Computed values

With LDA, we obtain for TiNi4Al5 (P4/mmm, tetragonal) a density of states within about 0.2 eV of the Fermi energy of 0.504 states/eV per atom. Calculations on Cu2TiSe2Te (Imm2, orthorhombic) with GGA-PBEsol yield a formation energy per atom of -0.40 eV per atom. Calculations on C2HgN2Se2 (P2_1/c, monoclinic) with HSE06+D3(BJ) (remark: doubtful: it includes the strain energy of another functional's geometry) yield a formation energy per atom of 0.41 eV per atom. With r²SCAN, we obtain for Lu2Mn2O7 (Fd-3m) (at 4 GPa) a magnetic moment per atom of 0.55 μB per atom. In experiments on Lu2Mn2O7 (Fd-3m) at ambient pressure, the saturation moment per atom is 0.4727 μB (powder, 5 K, magnetization versus field). With HSEsol, we obtain for Mn3Al2Ge (Cmmm, orthorhombic) a density of states within about 0.2 eV of the Fermi energy of 0.423 states/eV per atom, a spin polarization around the Fermi energy of -44.99 % and a maximum spin magnetic moment on a single atom of 3.385 μ_B. With HSE06+D3, we obtain for C8H10 (Pbca, orthorhombic) a theoretical bandgap energy of 6.99 eV. With r²SCAN, we obtain for B2Al4Sb3As3 (P3m1, trigonal) (remark: doubtful: the gap is so narrow that the bands may be inverted) a m_e* of 0.16 m_e. With MACE-MPA-0 (machine-learned potential), we obtain for NbWMo2 (Fm-3m, cubic) a bulk elastic modulus of 317 GPa. Calculations on Zr2MnPt9 (P4/mmm, tetragonal) with rSCAN (remark: doubtful: it includes the strain energy of another functional's geometry) yield a formation energy per atom of -0.92 eV per atom. With SevenNet-0 (machine-learned potential), we obtain for AlGa3Si4O14 (P1, triclinic) a formation energy per atom of -2.51 eV per atom. With GGA-PBEsol, we obtain for MgHfTiAg (P4mm) a density of states within about 0.2 eV of the Fermi energy of 0.559 states/eV per atom and an avg. Fermi velocity v_F of 3.561 10⁵ m/s. Calculations on Ti4NiAg (P4/mmm) (-2% biaxial strain in the (110) plane) with HSEsol yield a density of states within about 0.2 eV of the Fermi energy of 0.447 states/eV per atom, a strain energy per atom of 7.668 meV/atom and an average in-plane stress (tensile positive) of -4.166 GPa.